{"compound": "GeSiS4", "space_group": "I-4", "method": "AFQMC", "atomisation energy per atom [eV/atom]": 4.065}
{"compound": "TiAl3-type Pd3In", "space_group": "I4/mmm", "system": "at 5 GPa", "method": "vdW-DF2", "softest optical mode frequency at q = 0 (negative if unstable) [cm-1]": 117.6}
{"compound": "RuIn3", "space_group": "P42/mnm", "system": "+2.4% uniaxial strain along [110], other dimensions held", "method": "DFT-r2SCAN", "E_strain [meV per atom]": 6.776, "uniaxial stress σ (positive in tension) [GPa]": 3.904}
{"compound": "Ba2MgH6", "space_group": "P-3m1", "system": "on the lattice of Sr2MgH6", "method": "DSH", "theoretical smallest direct gap [eV]": 4.455}
{"compound": "Ti3Fe2Ga3", "space_group": "P-62m", "method": "vdW-DF2", "electronic density of states near the Fermi level (within about 0.4 eV) [states/eV per atom]": 0.715}
{"compound": "Sc4IrZn3", "space_group": "P4/mmm", "method": "DFT-HSE06", "electronic density of states near the Fermi level (within about 0.2 eV) [states/eV per atom]": 0.452, "G_H [GPa]": 57.46, "aggregate Young's modulus Y (VRH) [GPa]": 144.0, "C11 [GPa]": 184.5, "C12 [GPa]": 35.80, "C13 [GPa]": 72.69}
{"compound": "MgHgS2", "space_group": "R3m", "method": "PBEsol+D3(BJ)", "θ_D from the mean sound velocity [K]": 192.9}
{"compound": "CdZn3Si2O8", "space_group": "R-3m", "method": "DFT-PBEsol", "static refractive index n(0) averaged over directions": 2.034, "double refraction (n_e − n_o)": -0.004}
{"compound": "Be3Zn3S5Se", "space_group": "P3m1", "system": "+1% biaxial strain in the (0001) plane", "method": "B1WC", "theoretical VBM–CBM gap [eV]": 3.18}
{"compound": "M'-type yttrium tantalate", "system": "-0.5% biaxial strain in the (010) plane", "measured": "YTaO4 (M' monoclinic, P2/c): density 7.55 g/cm³ (lightly doped phosphor); YTaO4 (P2/c): a = 5.11, c = 5.292 Å (XRD, on the paper's own axes)", "method": "DFT-r2SCAN", "a-axis lattice constant [Å]": 5.090, "b-axis lattice constant [Å]": 5.486, "lattice parameter c [Å]": 5.279, "calculated density [g/cm3]": 7.571, "mean nearest-neighbour (NN) spacing [Å]": 1.970, "min. Ta–1NN distance [Å]": 1.866}
{"compound": "cubic titanium disulfide", "system": "-1.5% biaxial strain in the (110) plane", "method": "DFT-PBEsol", "remark": "without LO-TO splitting", "highest optical phonon frequency at Γ [cm-1]": 387}
{"compound": "Y2ZrAg3", "space_group": "P-3m1", "system": "on the lattice of Y2ZrRh3", "method": "DFT-PBEsol", "electronic density of states near the Fermi level (within about 0.2 eV) [states/eV per atom]": 1.010, "direction-averaged Drude plasma frequency [eV]": 4.874, "basal-plane Drude plasma energy ħω_p [eV]": 4.931, "c-axis Drude plasma frequency [eV]": 4.759, "product of resistivity and electron mean free path, averaged over directions [10⁻¹⁶ Ω m²]": 8.722, "product of resistivity and electron mean free path in the ab plane [10⁻¹⁶ Ω m²]": 8.667}
{"compound": "Cd5Cu", "space_group": "Pmmm", "method": "DFT-PBEsol", "average volume per atom [A^3/atom]": 19.0}
{"compound": "Cd3ZnSTe3", "space_group": "R3m", "system": "+1.5% biaxial strain in the (11-20) plane", "method": "DFT-PBEsol", "remark": "without LO-TO splitting", "highest optical phonon frequency at Γ [cm-1]": 261}
{"compound": "Lu2AsBi", "space_group": "R-3m", "method": "MACE-MPA-0 (machine-learned potential)", "G_H [GPa]": 36.64, "aggregate Young's modulus Y (VRH) [GPa]": 92.62, "C11 [GPa]": 104.2, "C12 [GPa]": 35.63, "C13 [GPa]": 50.89, "C33 [GPa]": 107.8}
{"compound": "Pt2As", "space_group": "Immm", "system": "on the lattice of Ni2As", "method": "DFT-HSE06", "theoretical VBM–CBM gap [eV]": 0.00}
{"compound": "RbMg4Sb3", "space_group": "P4/mmm", "system": "at 8 GPa", "method": "LC-ωPBE+SOC", "softest optical mode frequency at q = 0 (negative if unstable) [cm-1]": 74.26}
{"compound": "Ti4AlSb", "space_group": "P-1", "method": "DFT-r2SCAN", "electronic density of states near the Fermi level (within about 0.4 eV) [states/eV per atom]": 0.809}
{"compound": "La2SrIn", "space_group": "P4/mmm", "method": "DFT-PBEsol", "remark": "doubtful: the cell is unstable against strain in DFT", "C11 [GPa]": 14.28, "C12 [GPa]": 60.55, "C13 [GPa]": 20.88, "C33 [GPa]": 15.87, "C44 [GPa]": 20.25}
{"compound": "Sc2Pd2PBiO2", "space_group": "P4mm", "method": "DFT-PBEsol", "electronic density of states near the Fermi level (within about 0.2 eV) [states/eV per atom]": 0.603, "G_H [GPa]": 11.08, "aggregate Young's modulus Y (VRH) [GPa]": 31.70, "C11 [GPa]": 102.3, "C12 [GPa]": 91.82, "C13 [GPa]": 56.49}
{"compound": "In2Al4P3Sb3", "space_group": "P3m1", "method": "DFT-r2SCAN", "softest optical mode frequency at q = 0 (negative if unstable) [cm-1]": 34.79}
{"compound": "Cs2Al2P2S", "space_group": "C2/m", "system": "+1% biaxial strain in the (001) plane", "method": "DFT-HSE06", "longest Cs–X distance (X = first-shell neighbor) [Å]": 3.379, "strain along the (001) plane normal [%]": -0.659}
{"compound": "YMoN3", "space_group": "P21/m", "method": "DFT-r2SCAN", "average volume per atom [A^3/atom]": 15.4}
{"compound": "L12 FePd3", "space_group": "Pm-3m", "system": "at 5 GPa", "method": "MACE-MPA-0 (machine-learned potential)", "average volume per atom [A^3/atom]": 14.4}